[DFT (PBEsol)] calcite-type iron borate: maximum spin magnetic moment on a single atom = 3.805 Bohr magnetons; vs experiment: ordered moment 4.7 μB (for Fe, at 77 K)
[RPBE] ZrSe2, sheet: ionization potential = 5.43 eV
[DFT (PBEsol)] Mo4SSeTe6, sheet: mean density of states in a window of roughly ±0.4 eV centred on EF = 0.351 states/eV per atom
[PET-MAD-S 1.6 (machine-learned potential)] AlNW2 [P6_3/mmc, hexagonal]: V/N = 12.6 Å³/atom
[PBE+D3(BJ)] Al2Si2Sr [P-3m1, trigonal]: mean density of states in a window of roughly ±0.2 eV centred on EF = 0.136 states/eV per atom
[PET-OMAD-S+D3(BJ) (machine-learned potential)] BiSSbTe2 [R3m, rhombohedral]: V/N = 27.9 Å³/atom
[r2SCAN meta-GGA] Pd3PtSi4Zr4 [Pm, monoclinic], vanadium-on-zirconium substitution (site 2 of 4), substituted fraction x = 1/8 (remark: doubtful: it includes the strain energy of another functional's geometry): ΔE_sub = 1.82 eV
[HSE06 hybrid DFT] N2ScY, (110) film, slab thickness ca. 10 Å, Miller indices {100} in the underlying cubic lattice, Al substitution at the outermost Y positions: theoretical Eg (direct) = 1.456 eV